| Formula | Symmetry | Functional | Cell volume per atom [Å3/atom] | lab value |
|---|---|---|---|---|
| Be1 O2 S1 Zr1 | No. 20 | DFT (PBE) | 11 | - |
| TaVSi | P-62m | r2SCAN meta-GGA | 15 | - |
| Al2 F7 Na1 | No. 74 | r2SCAN meta-GGA | 12 | - |
| BaPbV2O6 | Fm-3m | DFT (PBE) | 12 | - |
| Al4 C5 Zr2 | No. 166 | r2SCAN meta-GGA | 12 | Al4 C5 Zr2 (R3m): volume 11.86 Å³/atom (diffraction) |
| Ba1 O6 Sn1 Ti2 | No. 99 | r2SCAN meta-GGA | 14 | - |
| PtSe2 | P-3m1 | r2SCAN meta-GGA | 23 | volume 20.18 Å³/atom (diffraction) |
| F1 O2 U1 | No. 11 | r2SCAN+rVV10 | 14 | - |
| Li<sub>3</sub>SbS<sub>4</sub> (lithium thioantimonate) | No. 161 | r2SCAN meta-GGA | 22 | - |
| Ca1 H2 O4 Si1 | No. 43 | r2SCAN+rVV10 | 10 | - |
| SbSeI (antimony selenoiodide) | No. 109 | r2SCAN meta-GGA | 35 | SbSeI (Pnma): volume 31.15 Å³/atom (diffraction) |
| Al2 B2 Na2 O7 | No. 8 | r2SCAN+rVV10 | 12 | Al2 B2 Na2 O7 (P-31c): volume 11.78 Å³/atom (diffraction) |
| Hg1 Rb2 Se2 | No. 72 | r2SCAN+rVV10 | 35 | - |
| Cd1 I4 Zn1 | No. 6 | r2SCAN+rVV10 | 36 | - |
| Cs1 S2 Y1 | No. 160 | HSE06 hybrid DFT | 29 | - |
| Na2 O10 V5 | No. 1 | r2SCAN+U | 12 | - |
| Cl4 Cr1 Li2 | No. 64 | r2SCAN+U | 20 | Cl4 Cr1 Li2 (C2/c): volume 20.39 Å³/atom (diffraction) |
| Cr3 O8 Os1 | No. 65 | r2SCAN meta-GGA | 10 | - |
| Be2 Nb1 | No. 227 | r2SCAN meta-GGA | 12 | - |
| Ba2 Fe1 O6 W1 | No. 139 | r2SCAN+U | 14 | Ba2 Fe1 O6 W1 (Fm-3m): volume 13.46 Å³/atom (diffraction) |
| Gd2 Hg1 Mg1 | No. 225 | r2SCAN meta-GGA | 27 | - |
| Mn2 P1 Se1 | No. 5 | r2SCAN+rVV10 | 22 | - |
| KReO<sub>4</sub> (potassium perrhenate) | No. 141 | r2SCAN meta-GGA | 19 | KReO4 (I41): volume 16.84 Å³/atom (diffraction) |
| Au2 Lu1 Sn1 | No. 225 | r2SCAN meta-GGA | 21 | - |
| K2 O6 Ti1 W1 | No. 99 | HSE06 hybrid DFT | 15 | - |
| Ag3NbSe4 | P-43m | r2SCAN+rVV10 | 29 | - |
| Ir3 Os3 Ta2 | No. 65 | DFT (PBE) | 15 | - |
| Nb1 Pb1 S2 | No. 194 | r2SCAN+rVV10 | 22 | - |
| CdTe | I4/mmm | DFT (PBE) | 45 | CdTe (F-43m): volume 34.01 Å³/atom (diffraction) |
| CaO<sub>2</sub> (calcium peroxide) | No. 62 | r2SCAN meta-GGA | 13 | - |
| Co1 O2 Rb1 | No. 14 | r2SCAN+U | 18 | - |
| F2 H2 Na2 O10 S3 | No. 13 | r2SCAN+rVV10 | 13 | - |